tetragonal TaPdHg₂ in P4/mmm by DFT (PBEsol) => volume 18.1 Å³/atom
orthorhombic Pb₂ZnS₂Se in Cmc2₁ by DFT (PBEsol) => volume 27.8 Å³/atom
monoclinic BiSe₂ in C2/m, biaxial ε∥ = +0.75%, (001) plane by rev-vdW-DF2 => volume 28.0 Å³/atom
orthorhombic Y₃Pd₃Al₂Cd in Amm2 by DFT (r2SCAN) => volume 20.5 Å³/atom
tetragonal CaTa₂O₆ in P4/mmm by DFT (PBEsol) => volume 13.4 Å³/atom; vs lab value: CaTa2O6 (Pnma): volume 12.41 Å³/atom (diffraction)
orthorhombic TaMoRuIr₅ in Pmm2 by PET-OMAD-S (machine-learned potential) => volume 14.3 Å³/atom
Mg3Hg4Se2Te5 in R3m by BEEF-vdW => volume 34.5 Å³/atom
TiCu2Ga5 in I4/mmm, +1% biaxial strain in the (001) plane by DFT (r2SCAN) => volume 14.5 Å³/atom
α-N in Pa3̄, 4 GPa by rev-vdW-DF2 => volume 14.7 Å³/atom
La4GeAsTe2 in P2/m, +1% biaxial strain in the (010) plane by PET-MAD-S 1.6 (machine-learned potential) => volume 32.8 Å³/atom
monoclinic Sr₅N₂Se₂ in C2/m, 2 GPa by DFT (PBEsol) => volume 24.7 Å³/atom
orthorhombic Y₃In₅ in Cmmm by MACE-MPA-0 (machine-learned potential) => volume 26.3 Å³/atom
monoclinic Bi₃SbSe₂Te₄ in Pm, biaxial ε∥ = +2%, (010) plane by rev-vdW-DF2 => volume 33.4 Å³/atom
rhombohedral TaIr₃O₈ in R3̄ by TM => volume 10.1 Å³/atom
rhombohedral Pb₂Ge₃Se₅ in R3̄m by DFT (r2SCAN) => volume 25.0 Å³/atom
monoclinic KSbI₄ in C2/m, biaxial ε∥ = -0.75%, (100) plane by r2SCAN+D3(BJ) => volume 42.6 Å³/atom